First-principles data

zinc-blende InSb [F-43m] by DFT-PBEsol -> average volume per atom 34.7 Å³ per atom; vs expt.: volume 34.12 Å³/atom (diffraction)
rock-salt MgS [Fm-3m] by DFT-PBEsol -> average volume per atom 17.4 Å³ per atom; vs expt.: volume 17.61 Å³/atom (diffraction)
IrRhAl2 [P4/mmm] by DFT-PBEsol -> average volume per atom 13.3 Å³ per atom
hexagonal Ni3Sn by SevenNet-0 (machine-learned potential) -> average volume per atom 12.9 Å³ per atom; vs expt.: volume 12.89 Å³/atom (diffraction)
1T-PdTe2, -3% [11-20] uniaxial strain by DFT-PBEsol -> average volume per atom 23.7 Å³ per atom; vs expt.: unstrained PdTe2 (P-3m1): volume 23.90 Å³/atom (113 K, diffraction)
zinc-blende BP [F-43m], +1.5% uniaxial strain along [111] by DFT-r2SCAN -> average volume per atom 11.8 Å³ per atom; vs expt.: unstrained BP (F-43m): volume 11.77 Å³/atom (diffraction)
Tl [Im-3m] by DFT (LDA) -> average volume per atom 27.2 Å³ per atom; vs expt.: volume 29.25 Å³/atom (diffraction)
GaSb, ε_biax = +0.75% in the (110) plane by DFT-PBE -> average volume per atom 30.6 Å³ per atom
TiZr3N4 [I4/mmm] by DFT-PBE -> average volume per atom 11.6 Å³ per atom
zinc-blende AlAs [F-43m], +4.5% uniaxial strain along [001] by SevenNet-0 (machine-learned potential) -> average volume per atom 23.9 Å³ per atom; vs expt.: unstrained AlAs (F-43m): volume 22.67 Å³/atom (diffraction)
delafossite InCuO2 [R-3m] by PET-OMat-S (machine-learned potential) -> average volume per atom 14.2 Å³ per atom; vs expt.: volume 13.60 Å³/atom (diffraction)
KAgCl2 [P4/mmm] by PET-OMAD-S (machine-learned potential) -> average volume per atom 24.6 Å³ per atom
bcc Ba, -2.4% [111] uniaxial strain by PET-MAD-S 1.6 (machine-learned potential) -> average volume per atom 61.6 Å³ per atom; vs expt.: unstrained Ba (Im-3m): volume 63.44 Å³/atom (300 K, diffraction)
TiTaN [P3m1] by DFT-PBEsol -> average volume per atom 12.6 Å³ per atom
CsK2Sb [Fm-3m], at 6 GPa by PET-OMat-S+D3(BJ) (machine-learned potential) -> average volume per atom 30.9 Å³ per atom
Cu [Fm-3m] by PBE+D3 -> average volume per atom 11.4 Å³ per atom; vs expt.: volume 11.83 Å³/atom (diffraction)
AlGa3Sb4 [P-43m] by DFT (LDA) -> average volume per atom 27.8 Å³ per atom
Ti3InN4 [Pm-3m] by DFT-r2SCAN -> average volume per atom 10.4 Å³ per atom
hexagonal close-packed Y by MEAM (force field) -> average volume per atom 33.2 Å³ per atom; vs expt.: volume 33.79 Å³/atom (diffraction)
NbTa3 [P4/mmm] by DFT (LDA) -> average volume per atom 17.2 Å³ per atom
β-LiAl, -3% [111] uniaxial strain by DFT-PBEsol -> average volume per atom 15.4 Å³ per atom
Mg8Pb3Ge [Pm-3m] by PET-OMAD-S (machine-learned potential) -> average volume per atom 25.2 Å³ per atom
Ag2Ga3 [P-3m1] by DFT-PBEsol -> average volume per atom 18.3 Å³ per atom
AlBP2 [R3m] by PET-OMat-S (machine-learned potential) -> average volume per atom 16.2 Å³ per atom